r2SCAN+rVV10 gives ordered Cd₀.₅Zn₀.₅WN₂ (space group P3m1) a theoretical band gap of 0.00 eV.
HSE06+D3 gives monoclinic InSe (space group C2/m) a theoretical band gap of 1.31 eV. Experimentally, InSe (γ, R3m) has a band gap of 1.25 eV (single crystal, 298 K, PL peak energy, exfoliated multilayer flake about 20 nm thick, photoluminescence).
DFT (r2SCAN) gives Tl₃VSe₄ (space group I4̄3m) a theoretical band gap of 1.81 eV.
hybrid DFT (HSE06) predicts that tolovkite (IrSbS) has a theoretical band gap of 2.20 eV.
DFT (r2SCAN) predicts that Te₂SeO₇ (space group Pmn2₁) has a theoretical band gap of 3.61 eV.
r2SCANh gives Cs₇Li₄TlTa₄O₁₆ (space group Pm) a theoretical band gap of 5.10 eV.
DD-r2SCANH with spin-orbit coupling gives pyrochlore Y2Hf2O7 (space group Fd-3m) a theoretical band gap of 5.72 eV.
hybrid DFT (HSE06) gives HgH₂PO₄ (space group P2₁/c) a theoretical band gap of 4.55 eV.
DD-r2SCANH with spin-orbit coupling predicts that Cs₂HgSnTe₄ (space group I4̄2m) has a theoretical band gap of 1.35 eV.
hybrid DFT (HSE06) predicts that Cd₂InAsS₂ (space group Cmc2₁) has a theoretical band gap of 0.96 eV.
GW (G0W0 from HSE06) gives AlN (aluminum nitride) (space group P6₃mc) (start: HSE06) a theoretical band gap of 3.83 eV. When AlN (phase not stated) is measured, the band gap is 6.2 eV (extrapolated to 0 K, Varshni fit).
DFT-PBEsol gives Mo₄N₃H (space group P6₃/mmc) a theoretical band gap of 0.00 eV.
DFT (r2SCAN) predicts that Ca₂YTe₃ (space group P3̄m1) has a theoretical band gap of 0.00 eV.
DFT (r2SCAN) predicts that Ca₃Ti₂O₇ (space group Pnma) has a theoretical band gap of 2.87 eV. Experiment gives Ca3Ti2O7 (Cmc21) a band gap of 3.94 eV (single crystal, 300 K, optical absorption).
DFT (r2SCAN) predicts that V₂CrSi (space group Ama2) has a theoretical band gap of 0.00 eV.
DD-r2SCANH with spin-orbit coupling gives InGaP2 (space group Pmc21) a theoretical band gap of 1.98 eV. Experimentally, InGaP2 (phase not stated) has a band gap of 1.8 eV.